formula  space group  system  theory  theoretical band-gap energy [eV]  lab value
TlInAl2Br8  P-1, no. 2  -  LDA  2.18  -
Ta2NiSe5  Cmcm, no. 63  -  PBE  0.00  -
Mg3WO6  P21/c, no. 14  -  PBEsol  3.16  -
PbGeSe2  I41/amd, no. 141  -  LDA  0.00  -
Li4TaBiNb2O12  C2, no. 5  -  PBE  1.60  -
GaTe  R3m, no. 160  two-dimensional crystal, layer count 3  HSE06@PBE  1.08  GaTe (C2/m): band gap 1.67 eV (nanostructure, 4 layers, room-temperature photoluminescence peak)
rhombohedral perovskite BiAlO3(11-20) surface  -  film thickness 8.1 Å  HSE06@PBE  4.02  -
ordered Sn0.25Ge0.75(11-20) surface  R3m, no. 160  8.5 Å layer with hydrogen surface passivation  PBE  0.65  -
Cs2PdC2  P-3m1  -  PBE  1.71  -
PbSnO2  P4/nmm, no. 129  two-dimensional crystal, layer count 2  r2SCAN+rVV10  1.45  -
BaPbHfSnO6  I-4, no. 82  -  HSE06@PBE  4.67  -
ordered Sn0.5Si0.5O2  Pmn21, no. 31  -  PBE  1.48  -
MoSeTe  R3m, no. 160  two-dimensional crystal, layer count 4  PBEsol  0.00  -
ordered AlP0.5As0.5  Cm, no. 8  -  PBE0@PBE  2.82  -
ordered Ga0.5Al1.5S3(0 1 0) surface  Cm, no. 8  film thickness 5.4 Å  PBEsol  1.73  -
ordered AlP0.6As0.4(11-20) surface  R3m, no. 160  film thickness 7.9 Å  TPSS  1.30  -
MnAu2(0 0 1) surface  I4/mmm, no. 139  film thickness 4.3 Å  PBEsol  0.00  -
LiHg3  -  (0001) thin film, about 7 Å thick, with copper in place of the outermost mercury  r²SCAN  0.00  -
ordered CaZr0.5Ti0.5O3  Fm-3m, no. 225  -  PBEsol  2.45  -
TaNb5CN2  Cm, no. 8  -  r²SCAN  0.00  -
CdO(1 1 0) surface  Fm-3m, no. 225  film thickness 10.1 Å  LDA (VWN)  0.00  bulk CdO (Fm-3m): optical gap 2.3 eV (direct)
Mg2AsI(11-20) surface  P3m1, no. 156  film thickness 6.2 Å  HSE06@PBE  1.49  -
SnGe2(10-11) surface  P-3m1, no. 164  3.4 Å layer with hydrogen surface passivation  PBEsol  0.75  -
ordered Ge0.25Si0.75(11-20) surface  P3m1, no. 156  3.9 Å layer with hydrogen surface passivation  HSE06@PBE  3.67  -
α-quartz GeO2  P3121  (0001) surface, 7.5 Å film  HSE06@PBE  4.75  bulk GeO2 (hexagonal, quartz type, P3121): band gap 6.6 eV
InGa2N3  P63/mcm, no. 193  -  HSE06@PBE  1.75  -
Nb3SeS5  Cm, no. 8  -  rev-vdW-DF2  0.00  -
Mg3Zn2HgO6(1 0 0) surface  C2, no. 5  film thickness 9.8 Å  PBE0+D4  3.54  -
ordered Ge1.5Si1.5N4  Pm, no. 6  -  r2SCAN0  5.98  -
B20 MnSi(0 0 1) surface  P213, no. 198  film thickness 9.0 Å  PBEsol  0.00  bulk MnSi (P213): band gap 0 eV (a metal, no gap)
NbVB4  Immm, no. 71  -  r²SCAN  0.00  -
ordered In0.5Al0.5P(11-20) surface  P3m1, no. 156  film thickness 4.0 Å  HSE06  2.83  In0.5Al0.5P (alloy, F-43m): smallest direct gap 2.69 eV (film, 5 K)